Simulation summary

InZn2 intermetallic in R-3m by HSE12s -> density of states within about 0.2 eV of the Fermi level 0.339 states/eV per atom, mean Fermi velocity 12.12 10⁵ m/s
B2 MgO by r2SCAN -> volume 9 Å³/atom [expt.: MgO (Fm-3m): volume = 9.34 Å³/atom (diffraction)]
SrNiAuZn intermetallic in R3m by MACE-MPA-0 (machine-learned potential) -> lowest optical phonon at the zone centre (negative if imaginary) 65.26 cm⁻¹
GeLa2MoO8 in I-4, under biaxial strain of +1.6% in the (001) plane by SevenNet-0 (machine-learned potential) -> energy relative to the unstrained cell 3.986 meV/atom, mean in-plane stress, positive in tension 2.818 GPa
Cd2HgS3 (cadmium mercury sulfide) in Cmc21 by r2SCAN (remark: without LO-TO splitting) -> highest zone-center phonon 293 cm-1
BaCu2As2 (barium copper arsenide) in P4/nmm by PET-OMAD-S (machine-learned potential) -> volume 19 Å³/atom
Ti3In intermetallic in I4/mmm, uniaxial strain ε = +2% along [001] by PBEsol (remark: without LO-TO splitting) -> highest zone-center phonon 267 cm-1
HfMo3S6Te2 in P3m1 by LDA (remark: doubtful: it includes the strain energy of another functional's geometry) -> formation energy -0.9 eV/atom
Ta2O5 (tantalum oxide) in Pmmn by optB88-vdW -> computed smallest direct gap 3.025 eV [expt.: Ta2O5 (Amm2): band gap = 4.0 eV (powder, diffuse reflectance)]
Cs2Li4AsSb in Pmm2 by HSEsol+SOC -> elastic Debye temperature 193.9 K
Ba2CuSe3 (barium copper selenide) in Immm by PBEsol+DMFT -> largest lasting moment of a d shell in the paramagnet 0.012 μB, largest instantaneous moment of a d shell 0.324 μB, mass enhancement of the quasiparticles 1.001
Se4Ta3Te4W in P3m1 by LDA -> volume 22 Å³/atom
GaAlN2 (gallium aluminum nitride) in P-4m2, under biaxial strain of +1.6% in the (001) plane by HSE06 -> volume 11 Å³/atom
MgTiPdIn intermetallic in F-43m, cell parameters taken from MgScPdIn by r2SCAN -> mean distance to the nearest neighbour 2.918 Å, mean distance from the Ti site to its 8 nearest neighbours 2.918 Å
LaCoGe3 (lanthanum cobalt germanide) in I4mm by r2SCAN+rVV10 -> density of states within about 0.2 eV of the Fermi level 0.351 states/eV per atom
In4S2SeTe3 in P1 by HSE06 -> lowest optical phonon at the zone centre (negative if imaginary) 35.21 cm⁻¹
C2NV3 in Immm by HISS -> elastic Debye temperature 1013 K
CaTiO3 (calcium titanium oxide) in R-3 by PET-OMAD-S (machine-learned potential) -> shear modulus (Hill average) 61.72 GPa, Young's modulus (Hill average) 161.8 GPa, elastic constant C11 264.8 GPa, elastic constant C12 130.4 GPa, elastic constant C13 80.39 GPa, elastic constant C33 197.4 GPa [expt.: CaTiO3 (perovskite, Pnma): shear modulus = 104 GPa (isotropic aggregate)]
ZrCuZn2 intermetallic in F-43m by LDA -> computed band gap 0.0 eV
hexagonal GaInO3, under biaxial strain of -0.8% in the (11-20) plane by r2SCAN (remark: without LO-TO splitting) -> highest zone-center phonon 689 cm-1
Ca2TiO4 (calcium titanium oxide) in I4/mmm by LDA -> computed band gap 1.9 eV
L12 TiCo3 in Pm-3m, +1.2% biaxial strain in the (110) plane by MEAM (force field) -> volume 12 Å³/atom [expt.: unstrained TiCo3 (Pm-3m): volume = 11.38 Å³/atom (diffraction)]
Al2CTe in P-4m2 by PBEsol -> density of states within about 0.2 eV of the Fermi level 0.197 states/eV per atom, mean Fermi velocity 4.285 10⁵ m/s, shear modulus (Hill average) 41.36 GPa, Young's modulus (Hill average) 108.0 GPa, elastic constant C11 154.8 GPa, elastic constant C12 60.24 GPa
Hf2S (hafnium sulfide) in P63/mmc, uniaxial strain ε = -1.2% along [11-20] by SevenNet-l3i5 (machine-learned potential) (remark: without LO-TO splitting) -> highest zone-center phonon 328 cm-1
SrZnSi (strontium zinc silicide) in P63/mmc, cell parameters taken from BaZnSi by r2SCAN -> resistivity at 300 K 97 μΩ cm
CuZnAl4 intermetallic in I41/amd by SevenNet-0 (machine-learned potential) (remark: without LO-TO splitting) -> highest zone-center phonon 302 cm-1
CaIn2O4 (calcium indium oxide) in Cmcm by r2SCAN+D3(BJ)-ATM -> volume 13 Å³/atom
1T-HfSe2 by PET-OMAD-S+D3(BJ) (machine-learned potential) -> mean lattice thermal conductivity at 300 K 6.310 W/(m K), lattice thermal conductivity across the c axis at 300 K 8.207 W/(m K), lattice thermal conductivity along the c axis at 300 K 2.517 W/(m K), mean lattice thermal conductivity at 300 K with a single isotope of each element 6.396 W/(m K)
Pb3Zn2S2Te3 in Cm by PBEsol (remark: doubtful) -> mean electronic relative permittivity 13.00, long-wavelength refractive index (mean over directions) 3.606
Al3In3N5Sb in Cm by r2SCAN -> formation energy -0.5 eV/atom
KDyTe2 (potassium dysprosium telluride) in R-3m by PBEsol -> elastic constant C11 50.40 GPa, elastic constant C12 15.89 GPa, elastic constant C13 19.39 GPa, elastic constant C33 45.08 GPa, elastic constant C44 19.49 GPa, Poisson's ratio (Hill average) 0.268
CaYCuSi in F-43m by r2SCAN -> volume 22 Å³/atom